First-principles data

Within SevenNet-l3i5 (machine-learned potential), Ag3TeS3F [R3m] is found to have an enthalpy of formation of -0.3 eV per atom.

Within HSE06+D3, C5H13Cl3N2Mg [P2_1] is found to have a calculated E_g of 7.0 eV.

Cu4SnSiS6 [Cm] was studied in HSE06, where its calculated E_g (direct) equals 0.764 eV. In the lab, Cu2Sn0.5Si0.5S3 (alloy, Cc) shows a band gap of 1.4 eV.

Within PBEsol, La5V2O12 [C2/m] (spins ferromagnetic) is found to have an average volume per atom of 15 Å³ per atom.

Within MACE-MPA-0 (machine-learned potential), Hf2NbGe2 [P4/mbm] is found to have a lowest zone-centre optic mode frequency (negative when imaginary) of 64.41 cm-1.

Within EAM (force field), Pt2Ag3 [I4/mmm] is found to have an average volume per atom of 16 Å³ per atom.

Within r2SCAN, MoZn2Cu [I4/mmm] is found to have an average volume per atom of 14 Å³ per atom.

Ga7N3As4 [R3m] (under 8 GPa) was studied in PBEsol, where its electronic density of states near the Fermi level (within about 0.4 eV) equals 0.088 states/eV per atom.

Within r2SCAN+D3(BJ), NbVSe4 [Pm] is found to have a bulk modulus B_0 of 43 GPa.

Within r2SCAN, SrGaAlS4 [P4/nbm] is found to have a hole effective mass (harmonic mean over directions) of 0.905 m₀.

Fe2WCSn [P4/mmm] was studied in LAK, where its electronic density of states near the Fermi level (within about 0.2 eV) equals 0.511 states/eV per atom, its degree of spin polarisation around E_F equals -78.95 % and its highest spin moment of any atom equals 2.529 μ_B.

Within rev-vdW-DF2, In4Ga2Te3Se3 [P3m1] (biaxially strained by -2.4% in the (0001) plane) is found to have an average volume per atom of 30 Å³ per atom.

Within MS2, Sn7Si2C [R3m] is found to have an electronic density of states near the Fermi level (within about 0.2 eV) of 0.238 states/eV per atom.

C6H2Br4 [P2_1/c] was studied in r2SCAN+D3(BJ), where its enthalpy of formation equals 0.0 eV per atom.

TaNb2Si6 [I2_12_12_1] (I212121-ordered, unlike-pair fraction 33%) was studied in PET-MAD-S 1.6 (machine-learned potential), where its average volume per atom equals 14 Å³ per atom.

Mn2NiPdAl4 [Pmmm] was studied in PBEsol, where its net magnetic moment μ equals 0.5 μ_B/atom.